Calculated properties

[HSE06] MnTa2F12 (P-1), two-dimensional structure, 2-layer slab: computed band gap = 5.40 eV
[HSE06@PBE] (110)-oriented LaSO surface (Cmce), 8.0 Å slab: computed band gap = 3.02 eV; vs observed: bulk LaSO (Cmce): band gap = 2.56 eV (powder, diffuse reflectance)
[HSE06] In3Al2Sb5 (Imm2), (100) surface, 4.5 Å film: computed band gap = 1.81 eV
[PBEsol] Ir3Pt (R-3m): computed band gap = 0.00 eV
[SG4] Ti3MoWRh (I4/mmm): computed band gap = 0.00 eV
[HSE06] MgYAl, (10-10)-oriented film, ca. 9 Å thick, outermost yttrium exchanged for lutetium: computed band gap = 0.00 eV
[HSE06] Co3Pt5 (P4/mmm): computed band gap = 0.00 eV
[HSE03] Zr4TiIn3 (I4/mmm), (100) surface, 8.7 Å film: computed band gap = 0.00 eV
[HSE06] Cd2SnGePSb3 (P1): computed band gap = 0.32 eV
[r2SCAN] Ag4CdHgSi2Se2Te6 (Cm): computed band gap = 0.42 eV
[r2SCAN] Ge5Si4C (R3m): computed band gap = 0.00 eV
[PBEsol] Rh10SiGe5 (Pm): computed band gap = 0.00 eV
[HSE06] ThCr2Si2-type TbIr2Si2: computed band gap = 0.00 eV
[HSE03] FePd5, (010)-oriented film, with a thickness of about 11 Å: computed band gap = 0.00 eV
[HISS] TaMo2S3Se3 (Cm): computed band gap = 0.00 eV
[HSE06] Ba2TiSe4 (I4/mmm), (100) surface, 4.9 Å film: computed band gap = 1.73 eV